Formula	Space group	Case	Functional	Remark	Result	lab value
ordered Hf0.5Ti0.5Si	Pmc2_1, orthorhombic	(110) facet, slab thickness = 9.0 Å	PET-OMAD-S (machine-learned potential)	-	E_surf 2.20 J/m2	-
1T-PtSe2	P-3m1, trigonal	isolated sheet, 1L	SevenNet-0 (machine-learned potential)	doubtful: it includes the strain energy of another functional's geometry	formation energy per atom -0.39 eV/atom	-
Zr2MoRh3	R-3m, rhombohedral	-	DFT (PBE)	doubtful: the average over energy may be far from the value at the Fermi level itself, and can even change the other way	density of states within about 0.4 eV of the Fermi energy 0.935 states/eV per atom	-
A15 Nb3Ga	-	V_Ga⁰, cell size N_atoms = 32	DFT (r2SCAN)	-	density of states within about 0.4 eV of the Fermi energy 1.071 states/eV per atom	-
AuCuSn2	P3m1, trigonal	Ag_Cu (site 3 of 3), 1 in every 9 substituted	DFT (PBEsol)	-	cell length a 4.239 Å; cell length c 15.88 Å; ⟨dNN⟩ (dopant site, 8-fold coordination) 2.775 Å; relative change in volume per atom 1.220 %	-
rh-In2O3	-	(0001) facet, slab thickness = 14.5 Å	DFT (PBEsol)	-	E_surf 1.21 J/m2	-
wurtzite HgTe	-	-	DFT (PBEsol)	-	mean atomic volume 34.5 Å3/atom	HgTe (F-43m): volume 33.70 Å³/atom (diffraction)
ordered Ge0.1Si0.9	R3m, rhombohedral	V_Si⁰ (site 4 of 9), 30-site supercell, μ_Si at the Si-rich limit	rSCAN	doubtful: it includes the strain energy of another functional's geometry	defect formation enthalpy ΔHf 3.88 eV	-